Calculated properties

## YTeBr in Pmmn, +2% biaxial strain in the (001) plane, other dimensions held
r²SCAN+D3(BJ) results
remark: without LO-TO splitting
highest optical phonon frequency at Γ: 192 cm-1

## Ti<sub>4</sub>Nb<sub>3</sub> in R-3m, No. 166
PET-OMAD-S (machine-learned potential) results
remark: doubtful: it relaxed to a cell whose proportions differ from the given one's by over 8%; without LO-TO splitting
highest optical phonon frequency at Γ: 216 cm-1

## InAl<sub>2</sub>P<sub>2</sub>Sb in Cm, No. 8, +2.4% uniaxial strain along [100]
PBEsol results
remark: without LO-TO splitting
highest optical phonon frequency at Γ: 417 cm-1

## MgZn<sub>5</sub>Te<sub>6</sub> in P3m1, No. 156, -1.6% biaxial strain in the (10-10) plane
PBEsol results
remark: without LO-TO splitting
highest optical phonon frequency at Γ: 296 cm-1

## NiAs-type NbS, +3% biaxial strain in the (10-10) plane, other dimensions held
r²SCAN results
remark: without LO-TO splitting
highest optical phonon frequency at Γ: 330 cm-1

## AlRu2B2 in P4/mbm
PBEsol results
remark: without LO-TO splitting
highest optical phonon frequency at Γ: 615 cm-1

## antifluorite Mg<sub>2</sub>Si, +2% biaxial strain in the (111) plane
r²SCAN results
remark: without LO-TO splitting
highest optical phonon frequency at Γ: 290 cm-1
lab value: unstrained Mg2Si (Fm-3m): highest zone-centre phonon 266.9 cm⁻¹ (300 K, infrared-active TO mode)

## BeS in P-3m1, No. 164
HSE06+D3 results
remark: without LO-TO splitting
highest optical phonon frequency at Γ: 611 cm-1

## Mg<sub>2</sub>Y<sub>6</sub>Ga<sub>3</sub>Si in I4mm, No. 107
SevenNet-l3i5 (machine-learned potential) results
remark: without LO-TO splitting
highest optical phonon frequency at Γ: 211 cm-1

## AlYO<sub>3</sub> in R-3, No. 148
PBEsol results
remark: without LO-TO splitting
highest optical phonon frequency at Γ: 671 cm-1

## Mg5Se2Te3 in I-4m2, +1.6% uniaxial strain along [001], other dimensions held
r²SCAN results
remark: without LO-TO splitting
highest optical phonon frequency at Γ: 300 cm-1

## In<sub>3</sub>Al<sub>2</sub>P<sub>5</sub> in I-4m2, No. 119, +2% biaxial strain in the (001) plane
PBEsol results
remark: without LO-TO splitting
highest optical phonon frequency at Γ: 406 cm-1

## Y<sub>2</sub>AuO<sub>2</sub> in I4/mmm, No. 139
PBEsol results
remark: without LO-TO splitting
highest optical phonon frequency at Γ: 537 cm-1

## SeTe2 in P1
LDA results
remark: doubtful: the cells may differ in a second way, such as a distortion that only some of them made, so their differences needn't come from the stated change; without LO-TO splitting
highest optical phonon frequency at Γ: 162 cm-1

## Sc<sub>2</sub>Te<sub>3</sub> in P2<sub>1</sub>/m, No. 11
r²SCAN results
remark: without LO-TO splitting
highest optical phonon frequency at Γ: 267 cm-1

## trigonal ordered SnS0.5Se0.5Te in P3m1
rVV10 results
remark: without LO-TO splitting
highest optical phonon frequency at Γ: 229 cm-1

## Hg2Zn2Se3Te in Pm, on the lattice of Cd2Zn2Se3Te
PET-OMAD-S (machine-learned potential) results
remark: without LO-TO splitting
highest optical phonon frequency at Γ: 210 cm-1

## YTi<sub>2</sub>Rh<sub>3</sub> in P4/mmm, No. 123
HSE06 results
remark: without LO-TO splitting
highest optical phonon frequency at Γ: 312 cm-1

## Cu<sub>2</sub>ZrP<sub>2</sub> in P-3m1, No. 164, +4.5% uniaxial strain along [0001], other dimensions held
HSE06 results
remark: without LO-TO splitting
highest optical phonon frequency at Γ: 312 cm-1

## Ti<sub>2</sub>Ni in I4/mcm, No. 140, on the lattice of Hf2Ni
HSE06 results
remark: without LO-TO splitting
highest optical phonon frequency at Γ: 197 cm-1

## CaZn<sub>2</sub>Al<sub>2</sub> in P4/nmm, No. 129
PBEsol results
remark: without LO-TO splitting
highest optical phonon frequency at Γ: 321 cm-1

## NbRuNiAl in I-4m2, No. 119
HSE03+SOC results
remark: without LO-TO splitting
highest optical phonon frequency at Γ: 340 cm-1

## GaAl<sub>4</sub>PAs<sub>4</sub> in Imm2, No. 44, at 6 GPa
PBEsol results
remark: without LO-TO splitting
highest optical phonon frequency at Γ: 464 cm-1

## Cd2HgSSe2 in P3m1
MACE-MPA-0 (machine-learned potential) results
remark: without LO-TO splitting
highest optical phonon frequency at Γ: 236 cm-1

## Sr<sub>6</sub>Bi<sub>3</sub>IBr<sub>2</sub> in C2/m, No. 12, +4.5% biaxial strain in the (001) plane, other dimensions held
HSE06 results
remark: without LO-TO splitting
highest optical phonon frequency at Γ: 121 cm-1

## V<sub>3</sub>Mo<sub>5</sub> in Im-3m, No. 229
PBEsol results
remark: without LO-TO splitting
highest optical phonon frequency at Γ: 298 cm-1

## ZnTl<sub>2</sub> in I4/mcm, No. 140, on the lattice of ZnIn2
PBEsol results
remark: without LO-TO splitting
highest optical phonon frequency at Γ: 157 cm-1

## Ge3Si7 in I-4m2
HSE06 results
remark: without LO-TO splitting
highest optical phonon frequency at Γ: 512 cm-1
lab value: Ge3Si7 (alloy, Fd-3m): highest zone-centre phonon 499 cm⁻¹ (film, Raman)

## Li<sub>2</sub>Ga<sub>2</sub>S<sub>3</sub>Se in C2, No. 5
HISS results
remark: without LO-TO splitting
highest optical phonon frequency at Γ: 383 cm-1

## CsF<sub>2</sub> in I4/mmm, No. 139
PBEsol results
remark: doubtful: the cell may not be fully relaxed; without LO-TO splitting
highest optical phonon frequency at Γ: 303 cm-1

## rock-salt InP in Fm-3m, No. 225
PBEsol results
remark: without LO-TO splitting
highest optical phonon frequency at Γ: 173 cm-1
lab value: InP (zinc blende, F-43m): highest zone-centre phonon 305 cm⁻¹ (single crystal, 300 K, Raman scattering)

## PdCuZn<sub>2</sub> in P4/mmm, No. 123
HSE06 results
remark: without LO-TO splitting
highest optical phonon frequency at Γ: 208 cm-1